Formula; Space group; Case; Method; Remark; Result; observed
CdCu2SiTeS3; Pmn21; -; HSE06; -; computed direct gap Eg^dir 1.78 eV; -
InLa2N; Cmcm; (130) surface plane; PBEsol; -; surface energy 0.89 J/m^2; -
Cs2P2S6; Immm; -; phonons at Γ and the response to a field (r2SCAN+rVV10); -; "static dielectric constant εs (AMSET input) 5.3; polar phonon effective energy ħω_eff 18 meV"; -
Mg2Si2AsP3; C2; -; Boltzmann equation in r2SCAN; -; "fractional contribution of intermode tunnelling to κph at T = 300 K from the phonon Boltzmann equation in r2SCAN 0.54 %; max-to-min anisotropy ratio of the phonon thermal conductivity at 300 K from r²SCAN BTE calculations 1.21; 300 K lattice thermal conductivity (LTC) in the lowest-κ direction from r2SCAN Boltzmann transport calculations 18.41 W/m-K; average phonon linewidth-to-frequency ratio at 300 K from the Boltzmann transport equation with r2SCAN 0.62 %; average κL at 300 K (BTE, r2SCAN) 19.90 W/m-K"; -
MnLi2SiS4; I-4; -; derived from Berry phases under strain for piezoelectricity (r2SCAN, with HSE06's ε∞); -; thin-film sensor figure of merit (FOM) under substrate clamping 3.7 GV/m; -
HgCu2CaBa2O6 (Hg1212); -; -; r2SCAN with the gap of HSE06, with independent particles; -; "film k at 365 nm 0.57; n_film(365 nm) 1.68"; -
AlW3V4; Pmmm; -; r2SCAN; -; "calculated density 11.30 g/cm3; E_compound − E_competing phases 51 meV per atom; cohesion energy 5.90 eV/atom; DOS at EF 0.62 per eV per atom"; -
Ga3Ho2Si; Pmm2; -; r2SCAN; -; formation energy per atom -0.74 eV/atom; -
Fe3S; I-4; -; G0W0 from PBEsol; -; "inelastic lifetime τ of 2 eV electrons from PBEsol-based G0W0 2.2 fs; hot-electron inelastic scattering length at 2 eV by G0W0 starting from PBEsol 0.3 nm; hot-electron inelastic scattering length at 5 eV by G0W0 starting from PBEsol 0.4 nm; hole lifetime at 2 eV (G0W0 on PBEsol) 2.7 fs; hole λ_inel (2 eV, G₀W₀ on PBEsol) 0.2 nm; majority/minority spin ratio of the hot-electron mean free path at 2 eV from one-shot GW on top of PBEsol 12.5"; -
InGeSe; R-3m; -; G0W0 from r2SCAN (with r2SCAN's spin-orbit coupling added); -; "computed smallest direct gap from G0W0 with spin-orbit coupling 0.78 eV; computed difference between the direct and fundamental band gaps (G0W0+SOC) 0.00 eV"; -
SiP2O7; P63/m; -; HSE06; -; computed band gap 8.27 eV; -
Mg2MnWO6; R3; -; r2SCAN+U; without scattering by spins; "r2SCAN+U phonon thermal conductivity in the a direction at 300 K from Boltzmann transport theory 6.09 W/m-K; b-axis lattice thermal conductivity κl at T = 300 K from Boltzmann transport theory at the r²SCAN+U level 6.09 W/m-K; c-axis lattice thermal conductivity at 300 K from the Boltzmann transport equation with r2SCAN+U 5.90 W/m-K; maximum directional κL at 300 K from the r2SCAN+U phonon Boltzmann transport equation 6.09 W/m-K; orientation-averaged κph at 300 K with all elements monoisotopic (Boltzmann transport, r2SCAN with a Hubbard U correction) 6.06 W/m-K"; -
ZnSr2Li2; C2/c; -; r2SCAN+rVV10; -; "calculated density 2.76 g/cm3; E_compound − E_competing phases 30 meV per atom; cohesion energy 1.81 eV/atom; DOS at EF 0.83 per eV per atom"; -
L21 InHfAu2; -; -; r2SCAN; -; volume 19.0 Å³ per atom; volume = 17.28 Å³/atom (diffraction)
zinc-blende InAs; F-43m; (100) surface; r2SCAN; -; surface energy 0.75 J/m^2; InAs (F-43m): surface energy = 0.43 J/m² (single crystal, (110) face, indentation)
ZnScGaO4; P4122; -; HSE06; -; computed band gap 5.03 eV; -